formula  space group  case  expt.  functional  remark  result
Bi2O2Te(103) surface  I4/mmm  -  -  r²SCAN  -  surface energy γ 0.42 J m⁻²
Au5Sn4Sb  R-3m  -  -  r²SCAN  -  mean atomic volume 23.0 Å^3/atom
La3CuCl3  Pm-3m  -  -  r2SCAN+rVV10  -  rigidity modulus 23 GPa; elastic modulus 60 GPa
Y6CoBi2  P-62m  -  -  r²SCAN  -  rigidity modulus 26 GPa; elastic modulus 69 GPa
Lu4Al2O9  P21/c  element: O, site: O4  -  the Bethe-Salpeter equation for an X-ray absorption spectrum (on r2SCAN's bands)  at one of O's 9 sites  X-ray absorption cross section at the first maximum of the oxygen K edge from the Bethe–Salpeter equation 2.16 Mb
HfGeO4  I41/a  -  -  G0W0 with spin-orbit coupling  -  theoretical E_g 6.88 eV
VCo2Ni(10-11) surface  R-3m  -  -  PBEsol  -  surface energy γ 3.17 J m⁻²
Sm-type Li(01-15) surface  -  -  -  r2SCAN+rVV10  -  surface energy γ 0.53 J m⁻²
SrGa2Te4  Cccm  -  -  r2SCAN+rVV10  -  formation enthalpy -0.88 eV per atom
defect chalcopyrite CdGa2Te4  I-4  -  -  ensemble Monte Carlo (on r2SCAN's valleys corrected by HSE06)  -  drop in electron drift velocity from its peak to its value at twice the peak field 9 %; maximum of the electron velocity–field curve 0.46 10⁷ cm/s; electric field to reach 90% of the maximum electron drift velocity 29 kV/cm; electron drift mobility in the field direction from Monte Carlo simulation 220 cm² V⁻¹ s⁻¹; average energy per electron in an electric field of 20 kV/cm 0.071 eV; average electron velocity over the first 50 nm at 20 kV/cm 0.33 10⁷ cm/s
ThSc2  R-3m  -  -  r²SCAN  -  mean atomic volume 27.1 Å^3/atom
YNiC2  Amm2  -  -  r²SCAN  -  rigidity modulus 104 GPa; elastic modulus 259 GPa
Ca4SmO(BO3)3  Cm  -  -  HSE06  4f levels left out  theoretical smallest valence-to-conduction band separation at the same k-point 6.24 eV
thoreaulite (SnTa2O6)  -  -  -  r2SCAN+rVV10  -  magnetic moment per atom 0.00 μB per atom
RaTe3O8  P4_2/m  -  -  r2SCAN+rVV10  -  magnetic moment per atom 0.00 μB per atom
MnO2  P-31m  -  MnO2 (α, I4/m): thermal conductivity = 0.65 W/(m K) (300 K, n-type, hydrothermally synthesized sample)  Boltzmann equation in r2SCAN+U  without scattering by spins  lattice thermal conductivity anisotropy κ_max/κ_min at 300 K (r2SCAN+U, BTE) 1.01; κ_lat along the lowest-conductivity axis (T = 300 K, BTE, r²SCAN+U) 37.54 W/(m·K); κ_l,avg (300 K, phonon BTE, r2SCAN+U) 37.75 W/(m·K); average lattice thermal conductivity at 300 K for a grain size of 20 nm (r2SCAN+U) 9.84 W/(m·K)
Al2O3  Pbcn  -  Al2O3 (phase not stated): cohesive energy = 728.32 kcal/mol, or 6.3166 eV per atom (0 K); Al2O3 (α, R-3c): density = 3.95 g/cm³ (298 K)  r²SCAN  -  density 4.07 g/cm^3; energy relative to the most stable decomposition products 101 meV per atom; cohesive energy 6.35 eV per atom
lacunar spinel GaV4Se8  F-43m  -  GaV4Se8 (rhombohedral distorted lacunar spinel, R3m): saturation moment per atom = 0.06538 μB (1.8 K, SQUID magnetometry)  r²SCAN  -  magnetic moment per atom 0.38 μB per atom
Rh2TeO6  P42/mnm  -  -  r²SCAN  -  theoretical E_g 0.08 eV
Al6WO12  R-3  -  -  r²SCAN  -  theoretical E_g 3.56 eV
Ti3Sn7O20  Cmmm  -  -  r²SCAN  -  lattice thermal conductivity κ_a at 300 K from r2SCAN BTE calculations 15.51 W/(m·K); κ_L along b at 300 K (r2SCAN, phonon BTE) 14.60 W/(m·K); lattice thermal conductivity along the c axis at 300 K (BTE, r2SCAN) 18.71 W/(m·K); phonon MFP at 50% of cumulative κ_L at 300 K from the Boltzmann transport equation with r2SCAN 58.9 nm; average LTC at 300 K excluding isotope scattering, from r2SCAN Boltzmann transport calculations 16.64 W/(m·K); four-phonon scattering rate of heat-carrying phonons normalized to their total rate at 300 K (Boltzmann equation, r2SCAN functional) 3.7 %
rosiaite-type CaSb2O6  -  -  -  r²SCAN  -  formation enthalpy -2.07 eV per atom
Bi2Sn3Te6  R-3m  -  -  Boltzmann equation in the hybrid HSE06+D3  relaxed again to a volume 9% smaller than its try's  fractional contribution of the wave-like channel to κ_ph at T = 300 K (BTE, HSE06 force constants) 16.09 %; average fractional linewidth Γ/ω at T = 300 K from the HSE06 phonon BTE 2.20 %
NaFe4As2  R-3m  -  -  r²SCAN  -  mean atomic volume 16.3 Å^3/atom
Co3Ni13  Im-3m  -  -  r2SCAN+rVV10  -  density 9.33 g/cm^3; energy relative to the most stable decomposition products 20 meV per atom; cohesive energy 4.92 eV per atom; density of states at the Fermi energy 1.19 per eV per atom
TaNb3In2C2  P3m1  -  -  r²SCAN  -  formation enthalpy -0.51 eV per atom
SmCu2Si2  I4/mmm  -  -  r²SCAN  -  density 6.92 g/cm^3; energy relative to the most stable decomposition products -88 meV per atom; density of states at the Fermi energy 0.24 per eV per atom
monoclinic Ca2Nb2O7  -  -  volume = 12.75 Å³/atom (diffraction)  r2SCANh  -  mean atomic volume 12.6 Å^3/atom
SiSe  Cmc2_1  -  -  r2SCANh  -  theoretical E_g 1.01 eV
CsBrF6  R-3  -  volume = 17.48 Å³/atom (diffraction)  HSE06+D3  -  mean atomic volume 18.1 Å^3/atom
Ra3MoO6  Fm-3m  -  -  r²SCAN  -  electronic part of the relative permittivity at the r²SCAN level 4.45
Ag2HgSnTe4  I-4  -  -  r2SCAN+rVV10  -  formation enthalpy -0.14 eV per atom